{"formula": "ZrAl3", "sg": "I4/mmm, no. 139", "case": "on the lattice of TiAl3", "xc": "PET-OMAD-S (machine-learned potential)", "remark": "without LO-TO splitting", "highest zone-center phonon [cm⁻¹]": 379}
{"formula": "Nb4SbAsBi2", "sg": "Pc, no. 7", "xc": "PET-OMat-S (machine-learned potential)", "remark": "without LO-TO splitting", "highest zone-center phonon [cm⁻¹]": 247}
{"formula": "GaAl2", "sg": "P-3m1, no. 164", "case": "+1.5% uniaxial strain along [0001]", "xc": "DFT (PBE)", "remark": "without LO-TO splitting", "highest zone-center phonon [cm⁻¹]": 245}
{"formula": "SiGe", "sg": "P-3m1, no. 164", "case": "+0.8% biaxial strain in the (11-20) plane", "xc": "BLYP", "remark": "without LO-TO splitting", "highest zone-center phonon [cm⁻¹]": 444, "observed": "Si0.5Ge0.5 (diamond-type random alloy, Fd-3m): highest zone-centre phonon = 490 cm⁻¹ (film, 300 K, Raman scattering)"}
{"formula": "cubic LaAlO3", "case": "-3% uniaxial strain along [111]", "xc": "DFT (PBEsol)", "remark": "without LO-TO splitting", "highest zone-center phonon [cm⁻¹]": 711}
{"formula": "Cd2HgSeTe2", "sg": "P3m1, no. 156", "xc": "Stillinger-Weber (force field)", "remark": "without LO-TO splitting", "highest zone-center phonon [cm⁻¹]": 236}
{"formula": "Hg5SSe3Te", "sg": "Imm2, no. 44", "xc": "Stillinger-Weber (force field)", "remark": "without LO-TO splitting", "highest zone-center phonon [cm⁻¹]": 333}
{"formula": "YAl2", "sg": "Fd-3m", "xc": "DFT (PBEsol)", "remark": "without LO-TO splitting", "highest zone-center phonon [cm⁻¹]": 398}
{"formula": "2H-SiC", "sg": "P63mc", "case": "-1.5% uniaxial strain along [11-20], other dimensions held", "xc": "DFT (PBEsol)", "remark": "without LO-TO splitting", "highest zone-center phonon [cm⁻¹]": 835, "observed": "unstrained SiC (3-layer polytype, F-43m): highest zone-centre phonon = 795 cm⁻¹ (Raman)"}
{"formula": "cubic BaZrO3", "case": "-2.4% uniaxial strain along [111]", "xc": "revPBE", "remark": "without LO-TO splitting", "highest zone-center phonon [cm⁻¹]": 483, "observed": "unstrained BaZrO3 (cubic perovskite, Pm-3m): highest zone-centre phonon = 520 cm⁻¹ (ceramic, IR spectroscopy)"}
{"formula": "PtAg2Cu3", "sg": "Cm, no. 8", "xc": "PET-OMAD-S (machine-learned potential)", "remark": "without LO-TO splitting", "highest zone-center phonon [cm⁻¹]": 232}
{"formula": "NiMn2Te4", "sg": "Fd-3m, no. 227", "xc": "SevenNet-l3i5 (machine-learned potential)", "remark": "without LO-TO splitting", "highest zone-center phonon [cm⁻¹]": 219}
{"formula": "HfW2Si6", "sg": "C222, no. 21", "xc": "PET-OMAD-S (machine-learned potential)", "remark": "without LO-TO splitting", "highest zone-center phonon [cm⁻¹]": 412}
{"formula": "Sc2GaN3", "sg": "Immm, no. 71", "xc": "DFT (PBE)", "remark": "without LO-TO splitting", "highest zone-center phonon [cm⁻¹]": 578}
{"formula": "InGaPAs", "sg": "P3m1, no. 156", "case": "+0.75% uniaxial strain along [0001]", "xc": "DFT (PBEsol)", "remark": "without LO-TO splitting", "highest zone-center phonon [cm⁻¹]": 334}
{"formula": "SiZr2NbO8", "sg": "P-4m2, no. 115", "xc": "MACE-MPA-0 (machine-learned potential)", "remark": "without LO-TO splitting", "highest zone-center phonon [cm⁻¹]": 713}
{"formula": "β-NiZn", "sg": "Pm-3m, no. 221", "xc": "r2SCAN meta-GGA", "remark": "without LO-TO splitting", "highest zone-center phonon [cm⁻¹]": 250}
{"formula": "Li2MnCoP2", "sg": "P-4m2", "case": "+1% biaxial strain in the (001) plane", "xc": "DFT (PBEsol)", "remark": "without LO-TO splitting", "highest zone-center phonon [cm⁻¹]": 419}
{"formula": "ReO3-type WO3", "case": "-1% biaxial strain in the (001) plane", "xc": "PET-OMat-S (machine-learned potential)", "remark": "without LO-TO splitting", "highest zone-center phonon [cm⁻¹]": 714}
{"formula": "RbLiTaNbO6", "sg": "R3m, no. 160", "xc": "MACE-MPA-0+D3(BJ) (machine-learned potential)", "remark": "without LO-TO splitting", "highest zone-center phonon [cm⁻¹]": 896}
{"formula": "WSeTe", "case": "ultrathin sheet", "xc": "DFT (PBE)", "remark": "without LO-TO splitting", "highest zone-center phonon [cm⁻¹]": 273}
{"formula": "SnWO5", "sg": "I4mm", "xc": "DFT (PBE)", "remark": "without LO-TO splitting", "highest zone-center phonon [cm⁻¹]": 991}
{"formula": "InAlSe3", "sg": "R-3c", "xc": "MACE-MPA-0 (machine-learned potential)", "remark": "without LO-TO splitting", "highest zone-center phonon [cm⁻¹]": 259}
{"formula": "WMoS3Se", "sg": "P3m1", "xc": "PBE+D3(BJ)", "remark": "without LO-TO splitting", "highest zone-center phonon [cm⁻¹]": 461}